Relaxed structures from a DFT study of Sn on Te's site in Bi2Te3 (R-3m)

They can include metastable forms and reference structures, such as a clean host or a free molecule. Learned potentials proposed many of the starting structures, and made any amorphous part.

A periodic cell (Bi38SnTe56, charge +2), relaxed in r2SCAN+rVV10:
95
Lattice="-4.3949 10.1496 -10.4599 -15.3822 3.8061 0 -4.3949 12.687 10.4599" pbc="T T T"
Te -4.414 10.147 -10.43
Bi -8.939 12.746 -8.508
Bi -13.224 12.698 -8.384
Bi -17.591 12.778 -8.402
Te -11.023 11.433 -6.703
Te -13.198 15.25 -6.706
Te -8.814 15.243 -6.712
Te -17.513 15.294 -6.736
Te -4.404 7.73 -6.58
Te -15.413 11.442 -6.642
Te -6.534 11.389 -6.604
Sn -4.604 10.069 -4.78
Te -11.018 6.339 -3.763
Te -6.622 6.257 -3.842
Te -13.167 10.133 -3.771
Te -8.857 10.138 -3.848
Te -10.948 13.977 -3.776
Te -17.587 17.787 -3.754
Te -13.188 17.772 -3.757
Te -8.813 17.793 -3.763
Te -17.572 10.15 -3.746
Te -15.39 13.954 -3.75
Te -6.575 13.975 -3.742
Bi -6.495 8.9 -2.504
Bi -8.849 5.115 -2.077
Bi -15.362 8.827 -2.088
Bi -8.751 12.609 -2.079
Bi -13.127 12.703 -2.095
Bi -11.002 16.5 -2.052
Bi -6.62 16.574 -2.061
Bi -17.537 20.354 -2.055
Bi -13.207 5.056 -2.028
Bi -4.369 5.083 -2.035
Bi -10.992 8.875 -2.008
Bi -15.384 16.501 -2.037
Bi -13.179 20.294 -2.025
Bi -8.795 20.325 -2.02
Bi -17.417 12.607 -1.895
Bi -19.752 16.695 -1.938
Te -15.408 11.433 -0.073
Te -19.777 18.99 -0.057
Te -10.996 3.796 0.012
Te -2.212 3.804 -0.005
Te -13.207 7.624 -0.001
Te -8.748 7.637 -0.05
Te -4.428 7.624 -0.032
Te -11.009 11.423 -0.02
Te -6.601 11.393 -0.029
Te -17.573 15.225 0.013
Te -13.195 15.216 -0.008
Te -8.802 15.236 0.04
Te -15.401 19.03 0.013
Te -10.998 19.04 0.039
Te -21.988 22.827 0.02
Te -17.601 22.819 0.015
Te -13.183 22.831 0.05
Te -6.594 3.795 0.055
Bi -10.868 6.396 1.905
Bi -4.401 10.13 2.025
Bi -17.66 10.162 1.985
Bi -8.774 10.164 2.008
Bi -6.597 13.846 2.017
Bi -8.806 17.577 1.976
Bi -13.201 17.749 2.034
Bi -11.029 21.554 2.04
Bi -15.341 6.371 2.065
Bi -6.597 6.39 2.06
Bi -13.137 10.097 2.139
Bi -11.042 13.911 2.056
Bi -15.413 13.968 2.072
Bi -17.58 17.74 2.086
Bi -15.418 21.549 2.06
Bi -19.825 21.641 2.142
Te -15.415 8.909 3.752
Te -10.961 8.863 3.765
Te -6.614 8.909 3.766
Te -17.608 12.679 3.753
Te -13.215 12.669 3.788
Te -8.803 12.667 3.753
Te -11.007 16.448 3.752
Te -6.619 16.443 3.755
Te -19.789 16.456 3.767
Te -15.393 16.48 3.788
Te -17.611 20.289 3.786
Te -13.215 20.28 3.766
Te -15.386 11.434 6.695
Te -10.965 11.437 6.694
Te -6.601 11.414 6.714
Te -17.585 15.218 6.713
Te -13.182 15.217 6.723
Te -8.796 15.214 6.715
Te -19.784 18.985 6.685
Bi -15.386 13.945 8.429
Bi -10.998 13.957 8.425
Bi -6.612 13.952 8.427

A periodic cell (Bi38SnTe56, charge +4), relaxed in r2SCAN+rVV10:
95
Lattice="-4.3949 10.1496 -10.4599 -15.3822 3.8061 0 -4.3949 12.687 10.4599" pbc="T T T"
Bi -17.647 12.508 -8.589
Bi -8.834 12.679 -8.429
Bi -13.187 12.763 -8.385
Te -17.623 15.204 -7.033
Te -4.396 7.642 -6.723
Te -11.009 11.432 -6.689
Te -6.577 11.428 -6.719
Te -15.42 11.466 -6.695
Te -8.803 15.215 -6.665
Te -13.196 15.255 -6.683
Sn -18.159 14.891 -4.257
Te -11.006 6.321 -3.779
Te -6.633 6.375 -3.761
Te -13.203 10.165 -3.753
Te -8.826 17.776 -3.782
Te -8.784 10.147 -3.745
Te -17.584 10.172 -3.704
Te -10.986 13.946 -3.719
Te -6.558 13.939 -3.725
Te -15.443 13.964 -3.693
Te -17.609 17.713 -3.695
Te -13.195 17.768 -3.712
Bi -8.846 5.019 -2.08
Bi -4.459 5.108 -2.074
Bi -15.377 8.821 -2.074
Bi -11.05 8.851 -2.1
Bi -6.64 16.504 -2.126
Bi -13.214 5.07 -2.047
Bi -6.762 8.807 -1.954
Bi -8.77 12.691 -2.029
Bi -10.974 16.503 -2.011
Bi -13.182 20.317 -2.016
Bi -8.814 20.312 -2.049
Bi -13.013 12.624 -1.893
Bi -15.321 16.546 -1.912
Bi -17.558 20.501 -1.905
Bi -17.427 12.519 -1.764
Bi -19.82 16.711 -1.748
Te -8.733 7.668 -0.065
Te -10.971 3.833 -0.007
Te -6.61 3.821 0.027
Te -2.263 3.851 -0.014
Te -13.162 7.637 -0.011
Te -4.414 7.61 0.039
Te -15.385 11.397 0.01
Te -10.989 11.409 -0.02
Te -6.621 11.431 0.046
Te -13.19 15.224 0.009
Te -8.791 15.233 0.014
Te -15.395 19.042 0.011
Te -10.992 19.033 0.007
Te -19.803 19.055 0.001
Te -21.975 22.773 -0.026
Te -17.601 22.849 -0.016
Te -13.204 22.856 0.009
Te -17.583 15.23 0.054
Bi -15.579 6.431 1.888
Bi -10.914 6.384 1.989
Bi -8.818 17.739 2.037
Bi -13.174 17.791 2.05
Bi -11.003 21.576 2.027
Bi -6.539 6.334 2.083
Bi -17.62 10.167 2.096
Bi -8.71 10.178 2.145
Bi -4.367 10.173 2.074
Bi -15.378 13.982 2.102
Bi -10.981 13.971 2.059
Bi -6.609 13.97 2.092
Bi -17.562 17.76 2.097
Bi -15.383 21.594 2.072
Bi -13.129 10.101 2.151
Bi -19.782 21.637 2.176
Te -15.399 8.874 3.752
Te -10.959 8.862 3.802
Te -6.582 8.881 3.803
Te -17.584 12.702 3.794
Te -13.177 12.686 3.775
Te -8.801 12.708 3.8
Te -19.782 16.507 3.781
Te -15.372 16.509 3.781
Te -10.997 16.497 3.765
Te -6.61 16.513 3.788
Te -17.574 20.317 3.792
Te -13.186 20.321 3.761
Te -15.373 11.435 6.716
Te -11 11.448 6.741
Te -6.616 11.429 6.709
Te -17.613 15.234 6.692
Te -13.198 15.21 6.69
Te -8.811 15.254 6.694
Te -19.795 19.012 6.685
Bi -15.425 13.978 8.385
Bi -10.974 13.999 8.43
Bi -6.629 13.963 8.406
Te -4.41 12.698 10.438

A periodic cell (Bi38SnTe56, charge -1, atomic moments summing to 0.6 μB), relaxed in r2SCAN+rVV10:
95
Lattice="-4.3949 10.1496 -10.4599 -15.3822 3.8061 0 -4.3949 12.687 10.4599" pbc="T T T"
Te -4.402 10.155 -10.449
Bi -17.571 12.7 -8.38
Bi -13.218 12.701 -8.403
Bi -8.805 12.7 -8.401
Te -4.406 7.647 -6.654
Te -15.384 11.418 -6.7
Te -11.002 11.433 -6.701
Te -6.579 11.416 -6.657
Te -17.618 15.222 -6.65
Te -13.16 15.248 -6.714
Te -8.793 15.248 -6.724
Sn -4.381 10.167 -4.131
Te -10.989 6.346 -3.753
Te -6.605 6.309 -3.802
Te -17.569 10.118 -3.812
Te -13.181 10.153 -3.756
Te -8.831 10.174 -3.806
Te -15.346 13.977 -3.816
Te -6.623 13.993 -3.805
Te -17.554 17.797 -3.815
Te -13.187 17.771 -3.759
Te -8.786 17.771 -3.755
Te -10.988 13.965 -3.75
Bi -6.515 8.935 -2.333
Bi -17.649 12.738 -2.327
Bi -19.776 16.422 -2.321
Bi -13.188 5.086 -2.033
Bi -8.789 5.081 -2.028
Bi -4.385 5.091 -2.031
Bi -15.378 8.897 -2.033
Bi -10.983 8.886 -2.034
Bi -13.193 12.695 -2.042
Bi -8.776 12.696 -2.029
Bi -15.402 16.492 -2.043
Bi -10.993 16.51 -2.047
Bi -6.586 16.508 -2.03
Bi -17.59 20.308 -2.039
Bi -13.18 20.305 -2.036
Bi -8.786 20.309 -2.029
Te -10.998 3.812 0.009
Te -6.58 3.805 -0.007
Te -2.204 3.806 -0.008
Te -13.194 7.612 0.004
Te -8.81 7.608 0.016
Te -4.4 7.628 -0.037
Te -15.377 11.42 0
Te -10.985 11.433 -0.01
Te -6.592 11.417 -0.034
Te -17.595 15.225 -0.033
Te -13.193 15.239 -0.012
Te -8.799 15.244 0.003
Te -19.783 19.046 0.002
Te -15.384 19.036 -0.006
Te -10.987 19.042 0.01
Te -21.984 22.85 0.008
Te -17.58 22.845 -0.001
Te -13.184 22.844 0.004
Bi -10.927 6.415 2.036
Bi -6.572 6.376 1.984
Bi -4.415 10.147 1.993
Bi -17.613 10.181 1.974
Bi -13.246 10.187 2.01
Bi -8.782 10.164 2.002
Bi -6.596 13.91 1.972
Bi -15.433 13.966 1.977
Bi -17.606 17.723 1.98
Bi -13.204 17.763 2.042
Bi -19.786 21.498 1.998
Bi -15.409 21.566 2.048
Bi -15.371 6.355 2.075
Bi -11.01 13.943 2.055
Bi -8.786 17.749 2.068
Bi -10.99 21.574 2.054
Te -15.407 8.906 3.749
Te -10.979 8.918 3.743
Te -6.591 8.89 3.733
Te -17.599 12.696 3.724
Te -13.213 12.704 3.75
Te -8.787 12.691 3.741
Te -19.789 16.484 3.727
Te -15.405 16.49 3.734
Te -6.597 16.468 3.744
Te -17.588 20.284 3.745
Te -10.999 16.491 3.761
Te -13.202 20.303 3.762
Te -15.384 11.432 6.704
Te -10.987 11.416 6.701
Te -6.589 11.42 6.702
Te -17.579 15.23 6.706
Te -13.187 15.23 6.711
Te -8.785 15.226 6.703
Te -19.773 19.038 6.705
Bi -15.382 13.973 8.436
Bi -10.978 13.953 8.417
Bi -6.588 13.958 8.424

A periodic cell (Bi38SnTe56), relaxed in r2SCAN+rVV10:
95
Lattice="-4.3949 10.1496 -10.4599 -15.3822 3.8061 0 -4.3949 12.687 10.4599" pbc="T T T"
Te -4.401 10.156 -10.388
Bi -13.192 12.725 -8.415
Bi -8.82 12.709 -8.413
Bi -6.602 8.962 -8.303
Bi -17.599 12.801 -8.319
Te -8.788 15.243 -6.752
Te -15.368 11.407 -6.693
Te -11.003 11.416 -6.732
Te -6.599 11.503 -6.665
Te -13.146 15.235 -6.741
Te -17.523 15.303 -6.693
Te -4.39 8.022 -6.364
Sn -4.37 10.093 -4.204
Te -17.56 10.06 -3.766
Te -8.817 10.134 -3.765
Te -15.331 13.964 -3.756
Te -11.002 6.345 -3.679
Te -6.623 6.257 -3.744
Te -13.164 10.151 -3.686
Te -10.982 13.991 -3.665
Te -6.626 14.038 -3.721
Te -17.537 17.82 -3.743
Te -13.173 17.786 -3.687
Te -8.802 17.821 -3.684
Bi -6.434 8.858 -2.358
Bi -17.651 12.686 -2.342
Bi -8.759 12.612 -2.06
Bi -19.762 16.603 -2.149
Bi -13.176 5.082 -1.98
Bi -8.797 5.081 -1.958
Bi -4.358 5.08 -1.988
Bi -15.35 8.891 -1.99
Bi -10.968 8.872 -1.977
Bi -13.177 12.694 -1.992
Bi -15.382 16.491 -2.001
Bi -10.996 16.551 -1.982
Bi -6.581 16.598 -2.001
Bi -13.133 20.314 -1.97
Bi -8.763 20.339 -1.956
Bi -17.525 20.357 -2.02
Te -17.588 15.187 -0.063
Te -19.773 18.925 -0.107
Te -11.012 3.789 0.045
Te -6.596 3.8 0.02
Te -2.196 3.803 0.014
Te -13.176 7.609 0.027
Te -8.776 7.614 0.011
Te -4.384 7.609 -0.027
Te -15.372 11.413 0.019
Te -10.962 11.437 0.016
Te -6.572 11.402 -0.047
Te -13.179 15.229 0.018
Te -15.373 19.022 0.002
Te -17.584 22.818 0.014
Te -13.168 22.836 0.047
Te -8.785 15.3 0.095
Te -10.97 19.07 0.082
Te -21.981 22.85 0.055
Bi -10.888 6.426 1.972
Bi -6.564 6.375 1.974
Bi -8.8 10.139 2.024
Bi -4.414 10.114 1.979
Bi -17.61 10.169 1.971
Bi -13.261 10.176 1.982
Bi -6.575 13.827 1.969
Bi -15.437 13.942 1.982
Bi -8.788 17.592 2.016
Bi -17.583 17.672 1.953
Bi -13.197 17.755 2.035
Bi -15.417 21.547 2.043
Bi -15.361 6.378 2.074
Bi -11.048 13.903 2.069
Bi -19.8 21.594 2.093
Te -15.383 8.906 3.729
Te -10.962 8.89 3.716
Te -6.568 8.875 3.711
Te -17.594 12.681 3.703
Te -13.227 12.68 3.739
Te -8.771 12.661 3.72
Te -19.753 16.439 3.696
Te -6.581 16.412 3.712
Te -15.402 16.469 3.707
Te -11.004 16.452 3.742
Te -17.592 20.237 3.701
Te -13.211 20.285 3.752
Te -10.942 11.439 6.761
Te -6.569 11.428 6.779
Te -15.372 11.455 6.752
Te -17.578 15.24 6.776
Te -13.183 15.241 6.783
Te -8.775 15.221 6.778
Te -19.768 19.037 6.781
Bi -15.364 13.979 8.474
Bi -10.959 13.964 8.477
Bi -6.572 13.963 8.48

A periodic cell (Bi38SnTe56), relaxed in r2SCAN+rVV10:
95
Lattice="-4.3949 10.1496 -10.4599 -15.3822 3.8061 0 -4.3949 12.687 10.4599" pbc="T T T"
Te -4.399 10.157 -10.381
Bi -13.214 12.719 -8.392
Bi -8.835 12.719 -8.402
Bi -6.609 8.976 -8.287
Bi -17.59 12.796 -8.287
Te -15.373 11.374 -6.698
Te -11.01 11.421 -6.715
Te -6.614 11.518 -6.665
Te -13.145 15.239 -6.722
Te -17.527 15.307 -6.678
Te -8.789 15.25 -6.736
Te -4.396 8.084 -6.325
Sn -4.379 10.065 -4.083
Te -17.558 10.061 -3.76
Te -8.835 10.147 -3.775
Te -15.327 13.963 -3.756
Te -17.516 17.837 -3.759
Te -6.638 6.244 -3.743
Te -11.003 6.349 -3.674
Te -13.158 10.151 -3.691
Te -10.974 13.999 -3.673
Te -6.634 14.053 -3.749
Te -13.17 17.794 -3.685
Te -8.792 17.822 -3.683
Bi -6.489 8.84 -2.323
Bi -17.611 12.673 -2.297
Bi -19.758 16.564 -2.283
Bi -8.756 12.61 -2.063
Bi -13.181 5.082 -1.969
Bi -4.364 5.069 -1.988
Bi -15.347 8.889 -1.991
Bi -10.977 8.874 -1.98
Bi -13.161 12.699 -2.001
Bi -15.371 16.487 -1.993
Bi -10.988 16.563 -1.984
Bi -6.568 16.597 -1.984
Bi -13.133 20.322 -1.97
Bi -8.769 20.335 -1.959
Bi -17.536 20.357 -1.998
Bi -8.807 5.075 -1.949
Te -6.571 11.408 -0.052
Te -17.588 15.192 -0.07
Te -19.774 18.939 -0.097
Te -6.6 3.805 0.024
Te -2.198 3.808 0.019
Te -13.176 7.615 0.032
Te -8.784 7.612 0.025
Te -4.389 7.607 -0.026
Te -15.354 11.407 0.025
Te -10.955 11.445 0.011
Te -13.174 15.239 0.017
Te -15.369 19.03 0.008
Te -17.579 22.831 0.022
Te -11.017 3.79 0.062
Te -8.786 15.304 0.096
Te -10.968 19.078 0.084
Te -13.166 22.84 0.059
Te -21.988 22.857 0.053
Bi -17.592 17.685 1.944
Bi -10.891 6.433 2.001
Bi -6.566 6.373 1.988
Bi -4.413 10.117 1.974
Bi -17.612 10.171 1.979
Bi -13.255 10.172 2.002
Bi -8.781 10.156 2.015
Bi -6.565 13.839 1.969
Bi -15.444 13.954 1.967
Bi -8.784 17.59 2.006
Bi -19.802 21.545 2.042
Bi -15.364 6.379 2.079
Bi -11.049 13.896 2.09
Bi -13.194 17.76 2.05
Bi -15.42 21.555 2.055
Te -15.39 8.909 3.737
Te -10.952 8.909 3.726
Te -6.564 8.882 3.713
Te -17.59 12.687 3.698
Te -13.237 12.677 3.743
Te -8.765 12.669 3.725
Te -19.757 16.442 3.694
Te -6.577 16.409 3.71
Te -15.407 16.473 3.701
Te -10.99 16.454 3.747
Te -17.598 20.239 3.697
Te -13.215 20.296 3.77
Te -10.945 11.44 6.772
Te -6.571 11.44 6.775
Te -15.372 11.461 6.761
Te -17.581 15.248 6.782
Te -13.18 15.244 6.789
Te -8.773 15.218 6.773
Te -19.766 19.035 6.783
Bi -15.366 13.987 8.478
Bi -10.953 13.964 8.478
Bi -6.568 13.963 8.489

A periodic cell (Bi20SnTe29, charge +2), relaxed in r2SCAN+rVV10:
50
Lattice="-10.9873 3.8061 0 -2.1975 6.3435 -10.4599 -2.1975 -8.8809 -10.4599" pbc="T T T"
Bi -8.996 0.077 -18.989
Bi -13.187 -0.003 -18.935
Te -11.035 -1.309 -17.157
Te -6.698 -1.306 -17.236
Te -8.803 2.429 -17.074
Te -13.315 2.491 -17.122
Sn -4.834 -1.671 -14.98
Te -13.155 -2.467 -14.254
Te -8.806 -2.51 -14.322
Te -6.391 1.089 -14.241
Te -10.987 1.282 -14.215
Te -8.749 5.104 -14.222
Te -13.183 5.009 -14.147
Bi -6.459 -3.657 -12.748
Bi -11.005 -3.853 -12.625
Bi -8.72 -0.016 -12.566
Bi -10.929 3.8 -12.455
Bi -6.575 3.91 -12.456
Bi -13.145 7.622 -12.541
Bi -13.07 -0.079 -12.342
Bi -4.333 0.11 -12.133
Te -4.46 -5.078 -10.483
Te -8.795 -5.038 -10.477
Te -11.03 -1.251 -10.541
Te -6.579 6.267 -10.508
Te -2.219 6.291 -10.504
Te -6.644 -1.318 -10.398
Te -8.739 2.477 -10.424
Te -4.366 2.501 -10.4
Te -10.983 6.325 -10.433
Te -13.125 2.537 -10.321
Bi -2.229 -6.339 -8.515
Bi -8.792 5.016 -8.412
Bi -4.36 5.029 -8.357
Bi -4.368 -2.56 -8.349
Bi -10.934 1.245 -8.309
Bi -6.586 1.192 -8.335
Bi -2.145 1.238 -8.292
Bi -8.723 -2.568 -8.241
Te -2.204 -3.917 -6.66
Te -6.598 3.741 -6.653
Te -4.389 -0.084 -6.577
Te -10.967 3.732 -6.579
Te -2.207 3.861 -6.565
Te -8.802 -0.093 -6.544
Te -2.167 -1.252 -3.813
Te -8.754 2.534 -3.844
Te -4.354 2.623 -3.846
Bi -6.557 1.323 -2.051
Bi -2.196 1.304 -2.096

A periodic cell (Bi20SnTe29, charge +3, atomic moments summing to 0.6 μB), relaxed in r2SCAN+rVV10:
50
Lattice="-10.9873 3.8061 0 -2.1975 6.3435 -10.4599 -2.1975 -8.8809 -10.4599" pbc="T T T"
Bi -13.278 -0.23 -18.982
Bi -8.9 -0.069 -18.854
Te -13.219 2.454 -17.502
Te -11.108 -1.362 -17.128
Te -6.656 -1.316 -17.094
Te -8.842 2.44 -17.092
Sn -13.936 2.109 -14.733
Te -13.255 -2.492 -14.275
Te -8.812 -2.507 -14.263
Te -11.105 1.242 -14.25
Te -13.194 4.968 -14.288
Te -8.826 5.055 -14.302
Te -6.578 1.25 -14.191
Bi -11.048 -3.819 -12.628
Bi -6.738 -3.941 -12.528
Bi -10.954 3.746 -12.472
Bi -6.646 3.833 -12.549
Bi -13.207 7.765 -12.469
Bi -8.719 -0.077 -12.38
Bi -13.215 -0.156 -12.329
Bi -4.404 0.21 -12.289
Te -8.799 -5.07 -10.578
Te -4.516 -5.111 -10.454
Te -11.059 -1.322 -10.466
Te -6.579 -1.275 -10.481
Te -8.814 2.489 -10.459
Te -4.413 2.54 -10.477
Te -11.023 6.257 -10.51
Te -6.657 6.313 -10.478
Te -2.221 -1.29 -10.395
Bi -2.372 -6.292 -8.457
Bi -8.633 -2.468 -8.406
Bi -11.001 1.25 -8.392
Bi -8.824 5.018 -8.406
Bi -4.377 -2.599 -8.319
Bi -2.226 1.185 -8.348
Bi -6.609 1.252 -8.327
Bi -4.463 5.106 -8.345
Te -2.235 -3.901 -6.616
Te -8.818 -0.062 -6.626
Te -4.445 -0.086 -6.613
Te -11.04 3.73 -6.633
Te -6.652 3.765 -6.622
Te -2.279 3.796 -6.619
Te -8.822 2.546 -3.857
Te -4.45 2.535 -3.863
Te -2.215 -1.245 -3.826
Bi -6.649 1.218 -2.107
Bi -2.285 1.258 -2.103
Te -0.052 -0.06 -0.084

A periodic cell (Bi20SnTe29, charge +4), relaxed in HSE06 with forces of up to 0.11 eV/Å left:
50
Lattice="-10.9873 3.8061 0 -2.1975 6.3435 -10.4599 -2.1975 -8.8809 -10.4599" pbc="T T T"
Bi -13.32 -0.255 -18.911
Bi -8.898 -0.07 -18.884
Te -13.22 2.498 -17.509
Te -11.083 -1.345 -17.15
Te -6.698 -1.302 -17.138
Te -8.79 2.46 -17.114
Sn -13.776 2.204 -14.74
Te -13.171 5.021 -14.283
Te -8.809 5.054 -14.279
Te -13.23 -2.479 -14.233
Te -8.829 -2.51 -14.214
Te -11.029 1.256 -14.215
Te -6.569 1.271 -14.155
Bi -11.062 -3.839 -12.63
Bi -6.62 3.851 -12.554
Bi -10.929 3.763 -12.47
Bi -6.903 -4.01 -12.441
Bi -8.669 -0.068 -12.352
Bi -13.207 7.842 -12.437
Bi -4.364 0.268 -12.293
Bi -13.047 -0.189 -12.25
Te -8.84 -5.099 -10.552
Te -4.48 -5.078 -10.459
Te -11.054 -1.337 -10.461
Te -6.57 -1.246 -10.459
Te -8.807 2.51 -10.459
Te -4.387 2.542 -10.492
Te -11.012 6.294 -10.491
Te -6.643 6.329 -10.463
Te -2.203 -1.279 -10.409
Bi -2.395 -6.253 -8.421
Bi -10.983 1.278 -8.388
Bi -8.818 5.03 -8.394
Bi -4.345 -2.569 -8.327
Bi -8.547 -2.463 -8.343
Bi -2.215 1.15 -8.342
Bi -6.585 1.271 -8.325
Bi -4.477 5.107 -8.315
Te -2.234 -3.869 -6.629
Te -4.433 -0.065 -6.623
Te -8.785 -0.04 -6.644
Te -11.028 3.731 -6.64
Te -2.291 3.745 -6.645
Te -6.651 3.779 -6.623
Te -2.206 -1.208 -3.798
Te -4.464 2.547 -3.828
Te -8.815 2.551 -3.837
Bi -6.656 1.209 -2.1
Bi -2.284 1.283 -2.086
Te -0.053 -0.033 -0.061

A periodic cell (Bi20SnTe29, charge +3, net moment 1 μB), relaxed in HSE06:
50
Lattice="-10.9873 3.8061 0 -2.1975 6.3435 -10.4599 -2.1975 -8.8809 -10.4599" pbc="T T T"
Bi -8.985 0.041 -19.026
Bi -13.191 -0.002 -18.911
Te -11.025 -1.296 -17.169
Te -6.634 -1.3 -17.13
Te -13.299 2.471 -17.117
Te -8.836 2.459 -17.108
Sn -4.574 -2.586 -15.423
Te -8.811 5.103 -14.252
Te -13.166 -2.497 -14.236
Te -8.791 -2.501 -14.239
Te -10.997 1.281 -14.172
Te -6.549 1.317 -14.194
Te -13.212 5.08 -14.176
Bi -11.029 -3.839 -12.592
Bi -6.61 -3.815 -12.618
Bi -8.755 0.027 -12.49
Bi -10.978 3.817 -12.48
Bi -6.639 3.855 -12.531
Bi -13.177 7.658 -12.518
Bi -13.014 -0.161 -12.35
Bi -4.409 0.24 -12.327
Te -8.751 -5.044 -10.496
Te -11.047 -1.255 -10.505
Te -4.405 2.496 -10.468
Te -2.216 6.325 -10.475
Te -4.421 -5.076 -10.425
Te -6.662 -1.296 -10.368
Te -2.202 -1.254 -10.351
Te -8.789 2.511 -10.43
Te -11.008 6.346 -10.431
Te -6.588 6.325 -10.425
Bi -2.234 -6.328 -8.426
Bi -2.195 1.038 -8.433
Bi -8.815 5.046 -8.39
Bi -4.446 5.128 -8.363
Bi -4.413 -2.592 -8.336
Bi -8.658 -2.495 -8.275
Bi -10.969 1.248 -8.335
Bi -6.613 1.228 -8.336
Te -6.616 3.782 -6.667
Te -2.23 -3.881 -6.644
Te -4.417 -0.076 -6.625
Te -8.809 -0.041 -6.578
Te -11.01 3.731 -6.642
Te -2.214 3.871 -6.58
Te -2.189 -1.215 -3.774
Te -8.773 2.554 -3.796
Te -4.401 2.585 -3.782
Bi -6.628 1.256 -2.064
Bi -2.225 1.274 -2.048

A periodic cell (Bi20SnTe29, charge +2), relaxed in HSE06:
50
Lattice="-10.9873 3.8061 0 -2.1975 6.3435 -10.4599 -2.1975 -8.8809 -10.4599" pbc="T T T"
Bi -8.972 0.03 -18.997
Bi -13.137 0.073 -18.916
Te -11.019 -1.292 -17.157
Te -6.633 -1.281 -17.113
Te -13.242 2.526 -17.144
Te -8.848 2.471 -17.121
Sn -4.608 -2.559 -15.278
Te -8.804 -2.487 -14.284
Te -13.163 -2.491 -14.224
Te -11.026 1.305 -14.173
Te -6.554 1.328 -14.211
Te -13.189 5.12 -14.194
Te -8.798 5.136 -14.247
Bi -6.508 -3.749 -12.75
Bi -10.989 -3.832 -12.588
Bi -8.762 0.028 -12.522
Bi -10.983 3.858 -12.481
Bi -6.636 3.869 -12.532
Bi -13.164 7.649 -12.523
Bi -13.045 -0.154 -12.351
Bi -4.433 0.216 -12.338
Te -8.747 -5.038 -10.473
Te -11.051 -1.225 -10.518
Te -4.402 2.491 -10.487
Te -2.22 6.33 -10.457
Te -4.436 -5.069 -10.442
Te -6.633 -1.262 -10.444
Te -2.204 -1.219 -10.353
Te -8.793 2.522 -10.444
Te -11.016 6.347 -10.419
Te -6.579 6.321 -10.42
Bi -2.233 -6.331 -8.442
Bi -4.429 -2.568 -8.352
Bi -2.181 1.082 -8.437
Bi -6.612 1.211 -8.385
Bi -8.811 5.048 -8.39
Bi -8.71 -2.551 -8.303
Bi -10.971 1.255 -8.339
Bi -4.409 5.136 -8.319
Te -2.242 -3.866 -6.666
Te -6.617 3.764 -6.677
Te -8.813 -0.053 -6.617
Te -4.426 -0.069 -6.643
Te -11.01 3.738 -6.643
Te -2.201 3.943 -6.516
Te -2.183 -1.21 -3.772
Te -8.753 2.566 -3.789
Te -4.388 2.569 -3.8
Bi -6.587 1.294 -2.052
Bi -2.224 1.283 -2.037

A periodic cell (Bi20SnTe29, charge +1, net moment 1 μB), relaxed in HSE06:
50
Lattice="-10.9873 3.8061 0 -2.1975 6.3435 -10.4599 -2.1975 -8.8809 -10.4599" pbc="T T T"
Bi -8.848 0.037 -18.936
Bi -13.112 0.07 -18.898
Te -10.99 -1.288 -17.158
Te -6.6 -1.285 -17.063
Te -13.23 2.509 -17.142
Sn -4.446 -2.72 -15.006
Te -13.156 -2.508 -14.257
Te -8.816 -2.485 -14.269
Te -10.994 1.318 -14.221
Te -6.581 1.326 -14.2
Te -13.193 5.129 -14.202
Te -8.8 5.138 -14.243
Bi -6.527 -3.77 -12.747
Bi -13.215 -0.05 -12.664
Bi -10.967 -3.788 -12.503
Bi -8.805 0.022 -12.496
Bi -10.995 3.857 -12.485
Bi -6.637 3.876 -12.524
Bi -13.159 7.668 -12.521
Bi -4.436 0.232 -12.352
Te -8.759 -5.061 -10.459
Te -4.41 -5.06 -10.464
Te -11.077 -1.217 -10.49
Te -4.413 2.496 -10.495
Te -6.62 -1.262 -10.441
Te -2.204 -1.227 -10.37
Te -8.802 2.527 -10.445
Te -11.018 6.337 -10.428
Te -6.575 6.316 -10.436
Te -2.225 6.327 -10.449
Bi -2.22 -6.325 -8.437
Bi -4.444 -2.576 -8.374
Bi -8.811 -2.528 -8.419
Bi -2.179 1.075 -8.445
Bi -10.986 1.221 -8.372
Bi -6.622 1.207 -8.393
Bi -8.798 5.059 -8.386
Bi -4.394 5.157 -8.262
Te -6.665 -3.856 -6.709
Te -2.245 -3.869 -6.665
Te -4.431 -0.073 -6.656
Te -11.011 3.733 -6.662
Te -6.622 3.76 -6.665
Te -8.826 -0.065 -6.648
Te -2.199 3.945 -6.496
Te -2.184 -1.201 -3.768
Te -4.4 2.556 -3.796
Te -8.753 2.595 -3.748
Bi -6.584 1.29 -2.034
Bi -2.214 1.294 -2.024

A periodic cell (Bi20SnTe29), relaxed in HSE06:
50
Lattice="-10.9873 3.8061 0 -2.1975 6.3435 -10.4599 -2.1975 -8.8809 -10.4599" pbc="T T T"
Bi -8.8 0.049 -18.932
Bi -13.11 0.07 -18.829
Te -10.97 -1.305 -17.146
Te -6.642 -1.252 -17.092
Te -13.201 2.512 -17.109
Sn -4.382 -2.632 -14.747
Te -13.125 -2.553 -14.268
Te -8.799 -2.506 -14.241
Te -10.96 1.315 -14.247
Te -6.603 1.323 -14.23
Te -13.172 5.13 -14.225
Te -8.78 5.13 -14.238
Bi -13.286 -0.022 -12.825
Bi -6.52 -3.778 -12.702
Bi -10.955 -3.799 -12.465
Bi -8.825 0.013 -12.49
Bi -4.456 0.159 -12.505
Bi -10.985 3.85 -12.483
Bi -6.618 3.87 -12.507
Bi -13.155 7.657 -12.509
Te -4.37 -5.07 -10.453
Te -4.399 2.424 -10.548
Te -8.781 -5.084 -10.433
Te -10.99 -1.267 -10.409
Te -6.591 -1.267 -10.426
Te -2.187 -1.261 -10.384
Te -8.791 2.525 -10.449
Te -11.007 6.314 -10.44
Te -6.556 6.29 -10.449
Te -2.217 6.311 -10.436
Bi -8.838 -2.512 -8.466
Bi -2.172 1.027 -8.507
Bi -2.204 -6.338 -8.425
Bi -4.45 -2.599 -8.379
Bi -10.968 1.192 -8.38
Bi -6.6 1.205 -8.4
Bi -8.782 5.061 -8.384
Bi -4.363 5.156 -8.209
Te -6.626 -3.877 -6.699
Te -2.224 -3.88 -6.662
Te -4.41 -0.079 -6.67
Te -11.006 3.729 -6.681
Te -6.614 3.762 -6.651
Te -8.795 -0.067 -6.648
Te -2.198 4.099 -6.348
Te -2.172 -1.207 -3.761
Te -4.387 2.552 -3.763
Te -8.746 2.591 -3.732
Bi -6.569 1.279 -2.012
Bi -2.186 1.29 -2.004
